DFT results

| compound | symmetry | case | method | remark | result | experiment |
|---|---|---|---|---|---|---|
| tetragonal MgAg₂SiTe₄ | I4̄2m, tetragonal | - | MACE-MPA-0 (machine-learned potential) | - | elastic modulus C$_{44}$ 15.97 GPa; Poisson's ratio (Voigt–Reuss–Hill average) 0.356; polycrystalline longitudinal sound velocity 3.260 km s⁻¹; speed of sound (shear waves, polycrystal) 1.542 km s⁻¹; Debye temperature derived from elastic moduli 162.2 K | - |
| InAl$_{2}$AsBi$_{2}$ | P3m1, No. 156 | - | PET-MAD-S 1.6 (machine-learned potential) | - | elastic modulus C$_{44}$ 23.45 GPa; Poisson's ratio (Voigt–Reuss–Hill average) 0.281; polycrystalline longitudinal sound velocity 3.653 km s⁻¹; speed of sound (shear waves, polycrystal) 2.015 km s⁻¹; Debye temperature derived from elastic moduli 213.1 K | - |
| GaAgGeS$_{4}$ | I$\bar{4}$, No. 82 | - | PET-OMAD-S (machine-learned potential) | - | elastic modulus C$_{44}$ 28.96 GPa; Poisson's ratio (Voigt–Reuss–Hill average) 0.280; polycrystalline longitudinal sound velocity 4.011 km s⁻¹; speed of sound (shear waves, polycrystal) 2.218 km s⁻¹; Debye temperature derived from elastic moduli 262.9 K | - |
| SrOs2O6 | P-31m | - | GGA-PBEsol | - | elastic modulus C$_{44}$ 37.65 GPa; Poisson's ratio (Voigt–Reuss–Hill average) 0.339; polycrystalline longitudinal sound velocity 4.412 km s⁻¹; speed of sound (shear waves, polycrystal) 2.176 km s⁻¹; Debye temperature derived from elastic moduli 303.6 K | - |
| RbNa2TaSe4 | I-42m | - | GGA-PBEsol | - | elastic modulus C$_{44}$ 4.76 GPa | - |
| CsCl-type ZnY | - | at 1 GPa | GGA-PBEsol | - | elastic modulus C$_{44}$ 48.59 GPa; Poisson's ratio (Voigt–Reuss–Hill average) 0.283; polycrystalline longitudinal sound velocity 4.422 km s⁻¹; speed of sound (shear waves, polycrystal) 2.431 km s⁻¹; Debye temperature derived from elastic moduli 290.2 K | ZnY (Pm-3m) at ambient pressure: C44 47.3 GPa (single crystal, single-crystal measurement), Debye temperature 306.8 K (single crystal, from elastic constants, single-crystal elastic constants) |
| NbW4 | I4/mmm | - | SevenNet-0 (machine-learned potential) | - | elastic modulus C$_{44}$ 23.83 GPa; Poisson's ratio (Voigt–Reuss–Hill average) 0.438; polycrystalline longitudinal sound velocity 4.135 km s⁻¹; speed of sound (shear waves, polycrystal) 1.377 km s⁻¹; Debye temperature derived from elastic moduli 182.8 K | - |
| Sc$_{2}$LaNO$_{2}$ | P$\bar{3}$m1, No. 164 | - | MACE-MPA-0 (machine-learned potential) | - | elastic modulus C$_{44}$ 99.53 GPa; Poisson's ratio (Voigt–Reuss–Hill average) 0.245; polycrystalline longitudinal sound velocity 7.285 km s⁻¹; speed of sound (shear waves, polycrystal) 4.232 km s⁻¹; Debye temperature derived from elastic moduli 592.8 K | - |
| B$_{4}$AsBi$_{3}$ | I$\bar{4}$2m, No. 121 | - | PET-OMAD-S (machine-learned potential) | - | elastic modulus C$_{44}$ 69.82 GPa; highest Gamma-point phonon wavenumber of the calculated cell 599.1 1/cm; Poisson's ratio (Voigt–Reuss–Hill average) 0.242; polycrystalline longitudinal sound velocity 4.353 km s⁻¹; speed of sound (shear waves, polycrystal) 2.540 km s⁻¹; Debye temperature derived from elastic moduli 318.2 K | - |
| AlRuSr$_{2}$O$_{6}$ | Fm$\bar{3}$m, No. 225 | - | GGA-PBEsol | not the ground state | elastic modulus C$_{44}$ 112.1 GPa; highest spin magnetic moment among all atomic sites 1.299 μB; Poisson's ratio (Voigt–Reuss–Hill average) 0.251; polycrystalline longitudinal sound velocity 7.335 km s⁻¹; speed of sound (shear waves, polycrystal) 4.231 km s⁻¹; Debye temperature derived from elastic moduli 623.9 K | - |
| ScSr$_{2}$O$_{3}$H | I4mm, No. 107 | - | MACE-MPA-0 (machine-learned potential) | - | elastic modulus C$_{44}$ 41.23 GPa; Poisson's ratio (Voigt–Reuss–Hill average) 0.273; polycrystalline longitudinal sound velocity 6.398 km s⁻¹; speed of sound (shear waves, polycrystal) 3.576 km s⁻¹; Debye temperature derived from elastic moduli 477.4 K | - |
| ScLuAs$_{2}$O$_{8}$ | I$\bar{4}$m2, No. 119 | - | MACE-MPA-0 (machine-learned potential) | - | elastic modulus C$_{44}$ 70.37 GPa; Poisson's ratio (Voigt–Reuss–Hill average) 0.302; polycrystalline longitudinal sound velocity 6.449 km s⁻¹; speed of sound (shear waves, polycrystal) 3.437 km s⁻¹; Debye temperature derived from elastic moduli 492.1 K | - |
| YZn$_{2}$Sr | Fm$\bar{3}$m, No. 225 | - | LDA | - | elastic modulus C$_{44}$ 34.97 GPa; Poisson's ratio (Voigt–Reuss–Hill average) 0.262; polycrystalline longitudinal sound velocity 4.040 km s⁻¹; speed of sound (shear waves, polycrystal) 2.292 km s⁻¹; Debye temperature derived from elastic moduli 265.7 K | - |
| ZnNiRuZr | F$\bar{4}$3m, No. 216 | - | GGA-PBEsol | - | elastic modulus C$_{44}$ 78.25 GPa; unscreened plasma energy averaged over polarisation directions 2.657 eV; product of resistivity and electron mean free path, averaged over directions 29.72 10⁻¹⁶ Ω m²; Poisson's ratio (Voigt–Reuss–Hill average) 0.360; polycrystalline longitudinal sound velocity 5.281 km s⁻¹; speed of sound (shear waves, polycrystal) 2.470 km s⁻¹ | - |
| KCdCl2Br | P4/mmm | - | PET-MAD-S 1.6 (machine-learned potential) | - | elastic modulus C$_{44}$ 10.24 GPa; Poisson's ratio (Voigt–Reuss–Hill average) 0.309; polycrystalline longitudinal sound velocity 3.910 km s⁻¹; speed of sound (shear waves, polycrystal) 2.054 km s⁻¹; Debye temperature derived from elastic moduli 221.1 K | - |
| CuPdSr$_{2}$N | P4/mmm, No. 123 | - | HSE | - | elastic modulus C$_{44}$ 23.73 GPa; Poisson's ratio (Voigt–Reuss–Hill average) 0.261; polycrystalline longitudinal sound velocity 4.463 km s⁻¹; speed of sound (shear waves, polycrystal) 2.538 km s⁻¹; Debye temperature derived from elastic moduli 304.4 K | - |
| InRbSbH | P3m1, No. 156 | - | SevenNet-0+D3(BJ) (machine-learned potential) | - | elastic modulus C$_{44}$ 7.73 GPa; Poisson's ratio (Voigt–Reuss–Hill average) 0.314; polycrystalline longitudinal sound velocity 2.368 km s⁻¹; speed of sound (shear waves, polycrystal) 1.234 km s⁻¹; Debye temperature derived from elastic moduli 132.3 K | - |
| RhTi$_{2}$N | R$\bar{3}$m, No. 166 | - | PET-OMat-S (machine-learned potential) | - | elastic modulus C$_{44}$ 60.15 GPa; Poisson's ratio (Voigt–Reuss–Hill average) 0.303; polycrystalline longitudinal sound velocity 6.800 km s⁻¹; speed of sound (shear waves, polycrystal) 3.617 km s⁻¹; Debye temperature derived from elastic moduli 518.5 K | - |
| Ir2CoGa | P4/mmm | - | HSE | not the ground state; doubtful | elastic modulus C$_{44}$ 109.8 GPa; Poisson's ratio (Voigt–Reuss–Hill average) 0.356; polycrystalline longitudinal sound velocity 4.764 km s⁻¹; speed of sound (shear waves, polycrystal) 2.250 km s⁻¹; Debye temperature derived from elastic moduli 316.7 K | - |
| YAlO2S | P4mm | - | MACE-MPA-0 (machine-learned potential) | - | elastic modulus C$_{44}$ 49.48 GPa; Poisson's ratio (Voigt–Reuss–Hill average) 0.261; polycrystalline longitudinal sound velocity 7.364 km s⁻¹; speed of sound (shear waves, polycrystal) 4.186 km s⁻¹; Debye temperature derived from elastic moduli 565.0 K | - |
| AgVTi$_{2}$ | P4$_{2}$/mmc, No. 131 | - | PET-MAD-S 1.6 (machine-learned potential) | - | elastic modulus C$_{44}$ 41.24 GPa; Poisson's ratio (Voigt–Reuss–Hill average) 0.324; polycrystalline longitudinal sound velocity 5.473 km s⁻¹; speed of sound (shear waves, polycrystal) 2.794 km s⁻¹; Debye temperature derived from elastic moduli 371.0 K | - |
| AlZnScO$_{4}$ | R3m, No. 160 | - | rigid-ion Morse (force field) | - | elastic modulus C$_{44}$ 78.02 GPa; Poisson's ratio (Voigt–Reuss–Hill average) 0.340; polycrystalline longitudinal sound velocity 8.143 km s⁻¹; speed of sound (shear waves, polycrystal) 4.008 km s⁻¹; Debye temperature derived from elastic moduli 609.0 K | - |
| CuGeBiTe | R3m, No. 160 | - | SevenNet-0 (machine-learned potential) | - | elastic modulus C$_{44}$ 5.44 GPa; Poisson's ratio (Voigt–Reuss–Hill average) 0.416; polycrystalline longitudinal sound velocity 2.942 km s⁻¹; speed of sound (shear waves, polycrystal) 1.113 km s⁻¹; Debye temperature derived from elastic moduli 121.2 K | - |
| La$_{4}$Ba$_{3}$O$_{9}$ | R3, No. 146 | - | MACE-MPA-0 (machine-learned potential) | - | elastic modulus C$_{44}$ 21.28 GPa; Poisson's ratio (Voigt–Reuss–Hill average) 0.342; polycrystalline longitudinal sound velocity 4.662 km s⁻¹; speed of sound (shear waves, polycrystal) 2.284 km s⁻¹; Debye temperature derived from elastic moduli 280.8 K | - |
| PbIrZrLi | F$\bar{4}$3m, No. 216 | - | GGA-PBEsol | - | elastic modulus C$_{44}$ 86.05 GPa; Poisson's ratio (Voigt–Reuss–Hill average) 0.304; polycrystalline longitudinal sound velocity 4.322 km s⁻¹; speed of sound (shear waves, polycrystal) 2.292 km s⁻¹; Debye temperature derived from elastic moduli 295.7 K | - |
| Al$_{4}$ScAs$_{5}$ | I$\bar{4}$, No. 82 | - | MACE-MPA-0 (machine-learned potential) | - | elastic modulus C$_{44}$ 28.19 GPa; Poisson's ratio (Voigt–Reuss–Hill average) 0.369; polycrystalline longitudinal sound velocity 5.237 km s⁻¹; speed of sound (shear waves, polycrystal) 2.385 km s⁻¹; Debye temperature derived from elastic moduli 276.0 K | - |
| Al$_{3}$Rh$_{2}$Mn | P4/mmm, No. 123 | - | PET-OMat-S (machine-learned potential) | - | elastic modulus C$_{44}$ 112.8 GPa; Poisson's ratio (Voigt–Reuss–Hill average) 0.259; polycrystalline longitudinal sound velocity 6.135 km s⁻¹; speed of sound (shear waves, polycrystal) 3.499 km s⁻¹; Debye temperature derived from elastic moduli 488.5 K | - |
| LaAuSeTe | R-3m | - | SevenNet-l3i5 (machine-learned potential) | - | elastic modulus C$_{44}$ 6.57 GPa; Poisson's ratio (Voigt–Reuss–Hill average) 0.362; polycrystalline longitudinal sound velocity 2.602 km s⁻¹; speed of sound (shear waves, polycrystal) 1.209 km s⁻¹; Debye temperature derived from elastic moduli 127.3 K | - |
| NiTi$_{2}$Si | P4/mmm, No. 123 | - | SevenNet-l3i5 (machine-learned potential) | - | elastic modulus C$_{44}$ 97.74 GPa; Poisson's ratio (Voigt–Reuss–Hill average) 0.347; polycrystalline longitudinal sound velocity 6.416 km s⁻¹; speed of sound (shear waves, polycrystal) 3.104 km s⁻¹; Debye temperature derived from elastic moduli 433.0 K | - |
| NiCoY$_{2}$B$_{2}$N$_{2}$ | P$\bar{4}$m2, No. 115 | - | MACE-MPA-0 (machine-learned potential) | - | elastic modulus C$_{44}$ 95.84 GPa; Poisson's ratio (Voigt–Reuss–Hill average) 0.276; polycrystalline longitudinal sound velocity 7.026 km s⁻¹; speed of sound (shear waves, polycrystal) 3.909 km s⁻¹; Debye temperature derived from elastic moduli 576.8 K | - |
| Ti2VPd | P42/mmc | - | PET-MAD-S 1.6 (machine-learned potential) | - | elastic modulus C$_{44}$ 61.54 GPa; Poisson's ratio (Voigt–Reuss–Hill average) 0.300; polycrystalline longitudinal sound velocity 5.824 km s⁻¹; speed of sound (shear waves, polycrystal) 3.111 km s⁻¹; Debye temperature derived from elastic moduli 417.9 K | - |
| Ga$_{2}$AgAsSe$_{2}$ | I$\bar{4}$m2, No. 119 | - | LDA | - | elastic modulus C$_{44}$ 31.99 GPa; Poisson's ratio (Voigt–Reuss–Hill average) 0.333; polycrystalline longitudinal sound velocity 4.235 km s⁻¹; speed of sound (shear waves, polycrystal) 2.121 km s⁻¹; Debye temperature derived from elastic moduli 248.5 K | - |